Computed values

Crystal & Symmetry & System & lab value & Method & V/N [Å3/atom] \\
\hline
Th₂SbN₂ & #139 & - & volume 22.25 Å³/atom (diffraction) & r2SCAN & 22.8 \\
TiMoVN3 & Imm2 & - & - & r2SCAN & 9.5 \\
TiRuO4 & P-421m & +1% biaxial strain in the (100) plane & - & MACE-MPA-0 (machine-learned potential) & 10.9 \\
L12 LuPd₃ & - & - & volume 16.35 Å³/atom (diffraction) & PBEsol & 16.1 \\
MgI₂ & #137 & - & MgI2 (P-3m1): volume 34.18 Å³/atom (150 K, diffraction) & r2SCAN+D3(BJ) & 40.2 \\
Li₂RhInO₄ & #164 & - & - & SCAN & 12.5 \\
Zn₂In₂O₅ & #194 & +1% biaxial strain in the (0001) plane & - & PBEsol & 13.1 \\
ScGaN₂ & #166 & - & - & r2SCAN & 10.4 \\
SrPbGe₂O₆ & #123 & +2.25% uniaxial strain along [001] & - & PBEsol & 11.3 \\
RhNiCuAl₃ & #63 & - & - & r2SCAN+rVV10 & 12.9 \\
LaAgO₂ & #166 & at 10 GPa & - & PBEsol & 17.4 \\
CrCo2Al & Fm-3m & +0.5% biaxial strain in the (111) plane & - & MACE-MPA-0 (machine-learned potential) & 11.7 \\
Ti₂Ta₂NbCo₅ & #123 & -3% biaxial strain in the (110) plane & - & PBEsol & 13.0 \\
CdBi₄Te₇ & #164 & - & - & rev-vdW-DF2 & 33.6 \\
ZrNbN₂ & #123 & +2% uniaxial strain along [001] & - & PBEsol & 11.3 \\
stannite-type Cu₂MnSnSe₄ & - & - & - & PBE & 24.3 \\